DFT results

Experiment gives Sn3N4 (Fd-3m) a bulk modulus of 149 GPa (γ, spinel, equation of state). At the DFT (PBEsol) level, gamma-Sn₃N₄ (remark: doubtful) shows a bulk modulus of 177 GPa.

At the PBE+D3(BJ) level, TiHfS4 in P-3m1 shows a volume of 19.8 Å³ per atom.

According to GW (G0W0@PBE), Al₃As₂Sb in P3m1, trigonal (+1% biaxial strain in the (10-10) plane) has a calculated smallest direct gap of 1.394 eV.

At the vdW-DF-cx level, B2NP in C2/m shows an electron effective mass of 0.28 electron masses.

Measurements on PtSi (Pnma) find a volume of 14.79 Å³/atom (diffraction). At the SevenNet-0 (machine-learned potential) level, PtSi in F4̄3m, cubic shows a volume of 20.3 Å³ per atom.

At the DFT (PBEsol) level, Pb3Zr2TiO9 in Cm shows a calculated band gap of 2.81 eV.

According to DFT (PBEsol), Mn₅FeGe₂ in Amm2, orthorhombic has a calculated band gap of 0.00 eV.

At the DFT (LDA) level, rhodplumsite (Rh₃Pb₂S₂) (-1% biaxial strain in the (0001) plane) shows a volume of 18.1 Å³ per atom.

At the DFT (r2SCAN) level, RbCa₄AsO₃ in P6̄m2, hexagonal (+0.8% uniaxial strain along [0001]) shows an energy relative to the unstrained cell of 0.216 meV/atom and a uniaxial stress, positive in tension of 0.382 GPa.

At the GFN1-xTB (tight binding) level, GeSi3 in Cm shows a volume of 24.2 Å³ per atom.

At the rev-vdW-DF2 level, SnGe3Se3Te in Pm (-4.5% biaxial strain in the (001) plane) (remark: doubtful) shows an energy relative to the unstrained cell of 21.40 meV/atom.

At the DFT (LDA) level, Au3Ni in Pm-3m (on the lattice of Pt3Ni) (remark: doubtful) shows a magnetic moment of 0.00 μB per atom.

According to DFT (PBE), ZnGeAl in P4mm has a formation energy of 0.18 eV per atom.

At the DFT (PBE) level, PbSi₃CGe₃ in Pmm2, orthorhombic shows a volume of 20.3 Å³ per atom.

At the DFT (LDA) level, ordered Hg₀.₅Zn₀.₅Se₀.₅Te₀.₅ in P3m1, trigonal shows a formation energy of -0.29 eV per atom.

According to r2SCAN+D3(BJ), ordered W₀.₅Mo₀.₅S₀.₇₅Te₁.₂₅ in Pm, monoclinic has a calculated smallest direct gap of 0.938 eV.

According to DFT (PBE), PbAl₂ZrO₆ in R32, rhombohedral has a calculated band gap of 2.08 eV.

At the DFT (r2SCAN) level, GaSc₃O₆ in R3̄, rhombohedral (remark: without LO-TO splitting) shows a highest zone-center phonon of 662 cm⁻¹.

According to revPBE, HfS2 in P21/c (remark: doubtful: it includes the strain energy of another functional's geometry) has an energy relative to the P42/nmc structure of -167.2 meV/atom.

At the DFT (PBEsol) level, VWO₄ in Pc, monoclinic shows a magnetic moment of 0.19 μB per atom.

According to vdW-DF-cx, ordered Sc₀.₄In₀.₂Al₀.₄N in R3̄m, rhombohedral (R-3m order with 25% unlike pairs) has a calculated band gap of 1.21 eV.

At the hybrid DFT (HSE06) level, a two-dimensional (2D) nanosheet of ordered InGa₀.₅Al₀.₅Se₃ (+1.5% biaxial strain in its plane) shows an ionization energy of 6.02 eV.

According to GFN1-xTB (tight binding), In3P2As in P3m1 (-1% biaxial strain in the (0001) plane) has a volume of 26.7 Å³ per atom.

In experiments on InRh (Pm-3m), the volume is 16.32 Å³/atom (diffraction). According to DFT (PBEsol), CsCl-type InRh in Pm-3m has a volume of 16.2 Å³ per atom.

At the DFT (r2SCAN) level, TaW₂N₃ in P3̄m1, trigonal shows a density of states within about 0.2 eV of the Fermi level of 0.466 states/eV per atom.

At the B3LYP level, Ag₂VNbO₆ in Fm3̄m, cubic shows a calculated smallest direct gap of 1.816 eV.

At the rSCAN level, TaWC₂ in R3̄m, rhombohedral (-4.5% biaxial strain in the (10-10) plane) shows a density of states within about 0.2 eV of the Fermi level of 0.377 states/eV per atom and a mean Fermi velocity of 7.044 10⁵ m/s.

At the DFT (PBE) level, Cs2PbO3 in Cmc21 shows a calculated band gap of 1.50 eV.

At the PET-OMat-S (machine-learned potential) level, In₂GaPSb₂ in P3m1, trigonal shows a shear modulus (Hill average) of 22.85 GPa, a Young's modulus (Hill average) of 58.39 GPa, an elastic constant C11 of 78.24 GPa, an elastic constant C12 of 28.41 GPa, an elastic constant C13 of 23.12 GPa and an elastic constant C33 of 88.28 GPa.

At the DFT (LDA) level, ordered GaTe₀.₅Se₀.₅ in P3̄m1, trigonal (remark: doubtful: it includes the strain energy of another functional's geometry) shows an energy relative to the P-6m2 order with 30% unlike pairs of -0.003 meV/atom.

At the SevenNet-l3i5 (machine-learned potential) level, Cd2Ru2O7 in Fd-3m shows a volume of 12.3 Å³ per atom.

At the MACE-MPA-0 (machine-learned potential) level, FeSi-type OsSi in P213 (+2% biaxial strain in the (111) plane) shows a lowest optical phonon at the zone centre (negative if imaginary) of 112.0 cm⁻¹.